DFT results

| compound | symmetry | case | expt. | functional | remark | result |
|---|---|---|---|---|---|---|
| monoclinic Au2InSb(100) | #11 | film thickness 11.2 Å | - | PET-MAD-S 1.6 (machine-learned potential) | - | E_surf 0.4 J m⁻² |
| rocksalt SiC | #225 | - | - | LDA | doubtful | mean density of states in a window of roughly ±0.4 eV centred on E_F 0.127 states/eV per atom |
| GeSiO4 | P21212 | - | - | GGA-PBE | - | a-axis lattice constant 4.236 Å; lattice parameter b 4.682 Å; unit cell dimension c 5.255 Å |
| anti-NiAs-type NbN | - | substitutional titanium on the niobium site (Ti(Nb)), 25% Ti substitution | - | r²SCAN | - | mean density of states in a window of roughly ±0.4 eV centred on E_F 0.301 states/eV per atom |
| monoclinic YSc4N5(110) | #12 | film thickness 9.1 Å | - | PET-OMat-S (machine-learned potential) | - | E_surf 2.3 J m⁻² |
| orthorhombic ZrWGe2Si2(010) | #38 | film thickness 7.1 Å | - | r²SCAN+D3(BJ) | - | workfunction 4.0 eV |
| anti-CdI2-type Ta2C(10-10) | - | film thickness 8.0 Å | - | GGA-PBEsol | - | mean density of states in a window of roughly ±0.2 eV centred on E_F 0.843 states/eV per atom |
| tetragonal ordered Sr0.5Ca0.5TiO3 | #121 | - | - | GGA-PBEsol | doubtful: it includes the strain energy of another functional's geometry | ΔH_f -3.4 eV atom⁻¹ |
| cubic ordered BaZr0.5Ti0.5O3 | #225 | - | BaZr0.5Ti0.5O3 (alloy, Pm-3m): band gap = 3.3 eV (diffuse reflectance) | WC | - | calculated largest gap near E_F 2.358 eV; calculated energy gap between occupied and unoccupied states 2.358 eV |
| monoclinic Sc2Bi2As3I3 | #12 | nanosheet, 2 ML | - | PBE+D3(BJ) | - | cleavage energy E_cl 0.5 J m⁻² |
| triclinic Hf2CN | #2 | substitutional titanium on the hafnium site (Ti(Hf)) (next to 2 C and 4 N), substitution level 1/16 | - | r²SCAN | - | substitution energy 0.4 eV |
| trigonal Ga2AlAs3(11-20) | #156 | film thickness 10.2 Å | - | HSE06@PBE | - | calculated E_g 1.4 eV |